Ga3Al4As6Sb [Imm2]
functional: DFT-PBEsol
hole mass (harmonic mean over directions): 0.171 m_e

IrCuAl2 [Cmme]
functional: r2SCAN+rVV10
formation energy: -0.7 eV/atom

SnSi₅ [C222]
functional: DFT (r2SCAN)
density: 3.228 g/cm³
mean distance to the nearest neighbour: 2.403 Å
lattice constant a: 5.617 Å
lattice constant b: 16.85 Å
lattice constant c: 5.635 Å
mean distance from the Sn site to its 4 nearest neighbours: 2.549 Å

OsGaO₄ [P2₁/c], +1% equibiaxial strain in (100), other strain components zero
functional: vdW-DF-cx
calculated band gap: 0.0 eV

Zn₅HgSe₃Te₃ [P3m1], 1 GPa
functional: DFT (r2SCAN)
onset of strong absorption (10 per μm): 2.855 eV
reflectance at 589 nm: 24.98 %
refractive index at 589 nm: 2.981
extinction coefficient at 589 nm: 0.215
refractive index at 193 nm: 1.954
extinction coefficient at 193 nm: 2.241

PdAu₆Al [I4/mmm]
functional: PET-OMat-S (machine-learned potential)
lowest optical phonon at the zone centre (negative if imaginary): 41.50 cm⁻¹

LiVBr₄ [P2/m], 120° spin spiral
functional: rVV10
largest spin moment on one atom: 1.889 μB

MnIn₂S₂Se₂ [C2], two-up, one-down spin sequence
functional: DFT (r2SCAN)
largest spin moment on one atom: 4.269 μB
energy relative to the parallel start: -4.265 meV per Mn atom

HfCo₄Al₅ [P4/mmm]
functional: MACE-MPA-0 (machine-learned potential)
formation energy: -0.6 eV/atom

ordered Ta₀.₂₅Nb₀.₇₅N [C2/c]
functional: DFT (r2SCAN)
volume: 11 Å³/atom

Mg2GaAl3O8 [R3m], -2.4% biaxial strain in the (10-10) plane
functional: DFT (r2SCAN)
energy relative to the unstrained cell: 14.71 meV/atom
mean in-plane stress, positive in tension: -10.19 GPa

CH₆BF₄N₃ [R3m], 2 GPa
functional: HSE06+D3
lattice constant a: 7.286 Å
lattice constant c: 7.984 Å
density: 1.993 g/cm³
mean distance to the nearest neighbour: 1.158 Å
shortest distance from F to its first shell of neighbours: 1.383 Å
longest distance from F to its first shell of neighbours: 1.405 Å
measured: CH6BF4N3 (R3m) at ambient pressure: a = 7.452, c = 9.105 Å (diffraction)